Formula & Space group & Case & Theory & Calculated smallest direct gap [eV] & measured \\
\hline
aluminium antimonide (AlSb) & - & (110) facet, 10.9 Å thick layer & RPBE+D3 & 1.203 & bulk AlSb (zincblende, F-43m): smallest direct gap = 2.3 eV (295 K, critical point E0, electroreflectance) \\
Nb2CO2Se & P21 & (100) surface, 10.9 Å film & PBEsol & 0.720 & - \\
AlBNP & No. 156 & (11-20) facet, 4.8 Å thick layer & HSE06@PBE & 2.470 & - \\
GeSiCSn & R3m & (11-20) surface, 3.8 Å film & PBEsol & 0.896 & - \\
alpha-lithium aluminium oxide & No. 166 & - & HSE06@PBE & 8.423 & - \\
Ag3AuS2 & No. 155 & - & LAK & 2.043 & - \\
ditantalum pentoxide (Ta2O5) & No. 65 & (110) facet, 14.9 Å thick layer & optB88-vdW & 2.840 & bulk Ta2O5 (Amm2): band gap = 4.0 eV (powder, diffuse reflectance) \\
aluminium nitride (AlN) & - & - & optB86b-vdW & 4.314 & band gap = 6.28 eV (wurtzite, 300 K) \\